formula & space group & case & functional & result & experiment \\
\hline
Er-Mn-In-Al compound ErMn₂In₂Al₈ & No. 63 & - & PBE & unit-cell parameter a 9.144 Å; b 10.81 Å; unit-cell parameter c 9.074 Å & - \\
SnS₂ (tin sulfide) & No. 122 & -4.5% (100) biaxial strain & HSE06@PBE & calculated band gap E_g 2.42 eV & unstrained SnS2 (P-3m1): band gap 2.28 eV (single crystal, 300 K, indirect, XPS and IPES) \\
ordered W₀.₇₅Mo₀.₂₅Te₂ & No. 187 & - & LDA & volume per atom 24.2 A^3/atom & - \\
AuAg7InPb & Pm & - & MACE-MPA-0 (machine-learned potential) & volume per atom 20.1 A^3/atom & - \\
B2 MgY & Pm-3m & started as Pmma & PBEsol & E − E(CsCl-type) 1.46 meV per atom; Voigt-Reuss-Hill Poisson ratio ν_VRH 0.279; aggregate compressional wave velocity V_P 4.543 km/s; aggregate shear-wave velocity V_S 2.514 km/s; elastic-constant Debye temperature T_D 279.5 K & - \\
Ga₅AlP₃As₃ & No. 25 & -1% axial strain in the [001] direction & PBEsol & volume per atom 21.3 A^3/atom & - \\
CoPdTe₄ (cobalt palladium telluride) & No. 10 & -0.8% (001) biaxial strain & r2SCAN & calculated band gap E_g 0.00 eV & - \\
AlSb & Cmcm & -1.5% uniaxial strain along [010] & PBE & volume per atom 24.4 A^3/atom & unstrained AlSb (F-43m): volume 28.86 Å³/atom (diffraction) \\